DFT results

| compound | space group | case | method | remark | result | observed |
|---|---|---|---|---|---|---|
| rock-salt GaAs | Fm-3m | - | SCAN | - | density of states within about 0.2 eV of the Fermi level 0.527 states/eV per atom; mean Fermi velocity 9.758 10⁵ m/s; shear modulus (Hill average) 27.02 GPa; Young's modulus (Hill average) 73.15 GPa; energy relative to the wurtzite structure 368.1 meV/atom | GaAs (F-43m): shear modulus 46.6 GPa; GaAs (zincblende, F-43m): Young's modulus 120.4 GPa (isotropic polycrystal average) |
| Zr2TiNiSi4 | Pm | - | PET-OMat-S (machine-learned potential) | - | formation energy -0.62 eV per atom | - |
| trigonal Se | - | - | PET-MAD-S 1.6 (machine-learned potential) | - | volume 31.2 Å³ per atom | volume 27.10 Å³/atom (diffraction) |
| InAlTe<sub>3</sub> | Cm, #8 | - | DFT-PBE | - | calculated band gap 0.00 eV | - |
| KTlI<sub>2</sub> | P-3m1, #164 | - | DFT (LDA) | - | lowest optical phonon at the zone centre (negative if imaginary) 47.31 cm⁻¹ | - |
| GaPSe<sub>4</sub> | I-4, #82 | -1.2% biaxial strain in the (001) plane | revPBE+D3(BJ) | doubtful: it relaxed to a cell whose proportions differ from the given one's by over 8% | hole mass (harmonic mean over directions) 0.541 m_e; energy relative to the unstrained cell 0.972 meV/atom; mean in-plane stress, positive in tension -0.307 GPa | - |
| Cr2Pt3P2 | C2/c | - | DFT-PBE | - | volume 15.3 Å³ per atom | - |
| Na2BaNI | P4/mmm | - | DFT-PBEsol | - | volume 26.0 Å³ per atom | - |
| ordered MnS<sub>0.5</sub>Se<sub>0.5</sub> | R-3m, #166 | +4.5% biaxial strain in the (0001) plane, other dimensions held | DFT-r2SCAN | - | magnetic moment 0.00 μB per atom | - |
| TlAlPAs | Pmm2, #25 | - | DFT (LDA) | - | bulk modulus 68 GPa | - |
| Re$_2$S$_3$Te | Imm2, no. 44 | - | r²SCAN+rVV10 | - | density of states within about 0.4 eV of the Fermi level 0.476 states/eV per atom | - |
| Hf2TiSnS8 | - | sheet, +0.8% biaxial strain in its plane | DFT-HSE06 | - | electron affinity 5.51 eV | - |
| Sr<sub>2</sub>BiTaO<sub>6</sub> | Amm2, #38 | -1% biaxial strain in the (010) plane | DFT-PBE | - | calculated band gap 1.32 eV | - |
| MnRhNiSn | F-43m | at 20 GPa | DFT-PBE | - | magnetic moment 1.03 μB per atom | MnRhNiSn (L2_1 Heusler, Fm-3m) at ambient pressure: saturation moment per atom 1.01 μB |
| LiAgS | F-43m | - | PBE+D3(BJ) | - | lowest optical phonon at the zone centre (negative if imaginary) 165.1 cm⁻¹ | - |
| SnReSe4 | P-3m1 | at 1.5 GPa | DFT (LDA) | - | density of states within about 0.2 eV of the Fermi level 0.509 states/eV per atom; spin polarisation near the Fermi level 39.12 %; largest spin moment on one atom 0.805 μB | - |
| Nb<sub>5</sub>P<sub>6</sub> | P6<sub>3</sub>/mcm, #193 | - | DFT-PBEsol | - | volume 16.4 Å³ per atom | - |
| chalcopyrite CuTlSe<sub>2</sub> | - | +1.5% biaxial strain in the (001) plane | DFT-PBEsol | - | lattice constant a 5.929 Å; lattice constant c 11.54 Å; density 6.972 g/cm³; mean distance to the nearest neighbour 2.476 Å; shortest distance from Tl to its first shell of neighbours 2.711 Å; longest distance from Tl to its first shell of neighbours 2.711 Å | unstrained CuTlSe2 (chalcopyrite, I-42d): a = 5.83 Å (300 K); unstrained CuTlSe2 (chalcopyrite, L.T., I-42d): density 7.11 g/cm³ |
| WS<sub>2</sub> | P6<sub>3</sub>/mmc, #194 | +3.6% biaxial strain in the (0001) plane, other dimensions held | PBE+D3(BJ) | - | mean distance to the nearest neighbour 2.434 Å; shortest distance from S to its first shell of neighbours 2.434 Å; longest distance from S to its first shell of neighbours 2.434 Å | - |
| PtPd3Ni2Si3 | Amm2 | - | DFT (LDA) | - | density of states within about 0.2 eV of the Fermi level 0.217 states/eV per atom | - |
| WMoS2Se2 | P3m1 | - | PBE+D3(BJ) | - | volume 18.4 Å³ per atom | - |
| CsTlClBr | P4mm, #99 | - | DFT-PBE | - | lattice constant a 4.857 Å; lattice constant c 7.297 Å; density 4.367 g/cm³; mean distance to the nearest neighbour 3.219 Å | - |
| HfZr<sub>2</sub>SnO<sub>8</sub> | Pmm2, #25 | - | DFT-r2SCAN | doubtful: it includes the strain energy of another functional's geometry | formation energy -3.21 eV per atom | - |
| MoSTe | Pm, #6 | - | HSE06@PBE | - | calculated band gap 0.89 eV | - |
| ordered HfSi<sub>0.5</sub>Ge<sub>0.5</sub> | Pmmm, #47 | - | MACE-MPA-0 (machine-learned potential) | - | lowest optical phonon at the zone centre (negative if imaginary) 44.57 cm⁻¹ | - |
| monoclinic WO<sub>3</sub> | P2<sub>1</sub>/c, #14 | - | PET-MAD-S 1.6 (machine-learned potential) | - | volume 13.6 Å³ per atom | volume 13.22 Å³/atom (diffraction) |
| ZnHgSeTe | R3m, #160 | on the lattice of CdHgSeTe | DFT-PBE | without LO-TO splitting | highest zone-center phonon 138 cm⁻¹ | - |
| Cu2ZnSnS4 | I-4 | - | DFT-PBE | - | volume 20.7 Å³ per atom | volume 20.02 Å³/atom (293 K, diffraction) |
| La4SbAs3 | Pm-3m | - | DFT-PBE | - | formation energy -1.46 eV per atom | - |
| CsAgO | I4/mmm, #139 | +2% biaxial strain in the (001) plane | DFT-PBE | - | lowest optical phonon at the zone centre (negative if imaginary) 34.28 cm⁻¹ | - |
| TaW<sub>2</sub>Mo<sub>3</sub>N<sub>6</sub> | P3m1, #156 | +1.5% biaxial strain in the (11-20) plane, other dimensions held | DFT-PBE | - | density of states within about 0.4 eV of the Fermi level 0.727 states/eV per atom; energy relative to the unstrained cell 11.27 meV/atom; mean in-plane stress, positive in tension 9.530 GPa | - |
| AlN | - | -2.4% biaxial strain in the (10-10) plane | r²SCAN+D3(BJ) | - | electron effective mass 0.32 electron masses | - |